First-principles data

When CdKAs (P6₃/mmc) (compare: structure) is calculated with LDA, the V_LDA is 27.58 Å³/atom and the formation energy in the local density approximation is -0.413 eV atom⁻¹. When AlAuLa (Imm2) (compare: elements) is calculated with LDA, the V_LDA is 22.12 Å³/atom and the formation energy in the local density approximation is -0.762 eV atom⁻¹. When Cr₅As₃ (Pnma) (compare: mixture) is calculated with LDA, the V_LDA is 12.44 Å³/atom, the formation energy in the local density approximation is -0.064 eV atom⁻¹ and the highest LDA on-site magnetic moment is 1.10 Bohr magnetons. We ran LDA on CdPt₄Y (F4̄3m) (compare: elements) and found that its V_LDA is 17.28 Å³/atom and its formation energy in the local density approximation is -0.813 eV atom⁻¹. As measured, BiTe (P-3m1) has a volume of 33.89 Å³/atom (diffraction) and a formation enthalpy of -34 kJ/mol (298 K, EMF of concentration cells). When tsumoite (bismuth monotelluride) (compare: elements) is calculated with LDA, the V_LDA is 32.76 Å³/atom and the formation energy in the local density approximation is -0.181 eV atom⁻¹. Measurements on PdCs2I2Br4 (I4/mmm) find a volume of 36.38 Å³/atom (diffraction). We ran LDA on PdCs₂I₂Br₄ (I4/mmm) (compare: structure) and found that its V_LDA is 31.96 Å³/atom and its formation energy in the local density approximation is -0.994 eV atom⁻¹. We ran LDA on ReTa₃S₆ (P6₃22) (compare: mixture) and found that its V_LDA is 16.46 Å³/atom and its formation energy in the local density approximation is -1.088 eV atom⁻¹. Experimentally, YSi (Cmcm) has a formation enthalpy of -135 kJ/mol (298 K). When CrB-type yttrium monosilicide (Cmcm) (compare: elements) is calculated with LDA, the V_LDA is 20.58 Å³/atom and the formation energy in the local density approximation is -0.939 eV atom⁻¹. We ran LDA on barium yttrium tantalate (Fm3̄m) (compare: mixture) and found that its V_LDA is 14.51 Å³/atom and its formation energy in the local density approximation is -3.536 eV atom⁻¹. Measurements on BPO4 (P3121) find a volume of 9.48 Å³/atom (diffraction). When quartz-type BPO4 (P3121) (compare: structure) is calculated with LDA, the V_LDA is 9.32 Å³/atom and the formation energy in the local density approximation is -2.634 eV atom⁻¹. When Ta5WTe2 (P4mm) (compare: mixture) is calculated with LDA, the V_LDA is 19.41 Å³/atom and the formation energy in the local density approximation is -0.156 eV atom⁻¹. Experiment gives K2PtBr4 (P4/mmm) a formation enthalpy of -915.2 kJ/mol (298.15 K, National Bureau of Standards selected thermochemical value). When potassium bromoplatinite (P4/mmm) (compare: mixture) is calculated with LDA, the V_LDA is 30.25 Å³/atom and the formation energy in the local density approximation is -1.112 eV atom⁻¹.